According to DFT (PBE), Ni3CoSi8 [Pmmm, no. 47] (ε_biax = +2% in the (001) plane) has an a of 3.905 angstrom, a b lattice parameter of 5.509 angstrom, a lattice constant c of 7.545 angstrom, a volumetric mass density of 4.703 g/cm^3, a mean NN distance of 2.340 angstrom and a shortest Si nearest-neighbour distance of 2.320 angstrom.
At the DFT (PBEsol) level, HfNbO4 [P-4m2] (-0.75% uniaxial strain along [100]) shows a lattice constant c of 5.042 angstrom, a volumetric mass density of 8.833 g/cm^3, a mean NN distance of 2.045 angstrom, a shortest Hf nearest-neighbour distance of 2.053 angstrom, a longest Hf–neighbour distance in the first coordination sphere of 2.061 angstrom and a mean lateral strain ε_lat of 0.243 %.
At the SevenNet-0 (machine-learned potential) level, ordered MgSn0.5Si0.5Sb2 [I-4, no. 82] (remark: without LO-TO splitting) shows a top zone-centre optical mode of 280 cm⁻¹.
According to rev-vdW-DF2, wurtzite CdO has an incompressibility of 97 GPa. When CdO (Fm-3m) is measured, the bulk modulus is 140 GPa.
At the SevenNet-l3i5 (machine-learned potential) level, PbS2 [I4/mcm, no. 140] (ε_biax = -0.5% in the (100) plane) shows a total energy per atom referenced to zero strain of 0.201 meV/atom and a half-trace of the in-plane stress tensor (compression negative) of -0.268 GPa.
At the DFT (PBE) level, ordered Sn0.5Si0.5C [I-42d, no. 122] shows a Hill shear modulus of 126.5 GPa, a VRH Young's modulus of 302.3 GPa, a single-crystal elastic constant C11 of 283.2 GPa, a single-crystal elastic constant C12 of 103.1 GPa and a single-crystal elastic constant C13 of 110.2 GPa.
At the DFT (PBEsol) level, antiperovskite Li3OBr [Pm-3m] (remark: without LO-TO splitting) shows a top zone-centre optical mode of 473 cm⁻¹.
According to DFT (PBE), ordered Cd0.5Hg0.5Te [P-6m2, no. 187] (remark: doubtful) has a density of states within about 0.2 eV of the Fermi energy of 0.227 states/eV per atom.
At the SevenNet-l3i5 (machine-learned potential) level, ordered AlP0.5As0.25Sb0.25 [Pmm2, no. 25] (-1% strain applied along the [010] axis) shows a V/N of 24 Å3/atom.
At the PW91 level, ordered Ge0.75Si0.25 [R3m, no. 160] (ε_biax = -3% in the (10-10) plane) shows a V/N of 22 Å3/atom.
According to PBE+D3(BJ), ordered Hf0.5Zr0.5F4 [C222, no. 21] has a volumetric mass density of 5.561 g/cm^3, a mean NN distance of 2.123 angstrom, an a of 4.998 angstrom, a b lattice parameter of 10.11 angstrom, a lattice constant c of 4.986 angstrom and an average distance from the F site to its first coordination shell of 2.127 angstrom.
According to PBE+D3(BJ), 1T'-TaTe2 (ε_biax = +0.8% in the (001) plane) has an a of 14.61 angstrom, a b lattice parameter of 3.634 angstrom, a lattice constant c of 9.241 angstrom, a volumetric mass density of 9.450 g/cm^3, a mean NN distance of 2.743 angstrom and a shortest Te nearest-neighbour distance of 2.672 angstrom. In experiments on TaTe2 (C2/m), a = 14.76, b = 3.63, c = 9.32 Å (X-ray diffraction at room temperature, on the paper's own axes). In experiments on unstrained TaTe2 (C2/m), the density is 9.4 g/cm³.